First-principles data

orthorhombic platinum silicide, +1.5% biaxial strain parallel to (001) by GGA-PBE → average volume per atom 15.6 Å³ per atom; vs measured: unstrained PtSi (Pnma): volume 14.79 Å³/atom (diffraction)
Cu (copper) in Fm$\bar{3}$m, No. 225 by GFN1-xTB (tight binding) → average volume per atom 14.0 Å³ per atom; vs measured: volume 11.81 Å³/atom (diffraction)
WO3 in Pm-3m, -1.5% biaxial strain in the (001) plane by GGA-PBEsol → average volume per atom 13.3 Å³ per atom; vs measured: unstrained WO3 (P21/c): volume 13.24 Å³/atom (diffraction)
BaSrZr$_{2}$O$_{6}$ in Pmm2, No. 25, uniaxial strain ε = -1.5% along [010] by GGA-PBEsol → average volume per atom 14.3 Å³ per atom
CsRbMg$_{2}$Br$_{6}$ in P$\bar{6}$m2, No. 187 by PET-MAD-S 1.6+D3(BJ) (machine-learned potential) → average volume per atom 31.3 Å³ per atom
CdSiN$_{2}$ in P$\bar{6}$m2, No. 187 by r²SCAN+D3(BJ) → average volume per atom 14.2 Å³ per atom
Fe9Co5Ni2 in P4/mmm, -2.4% uniaxial strain along [100] by PET-OMat-S (machine-learned potential) → average volume per atom 11.5 Å³ per atom
NaCuTaNbO$_{6}$ in R3, No. 146 by DFT-LDA → average volume per atom 11.0 Å³ per atom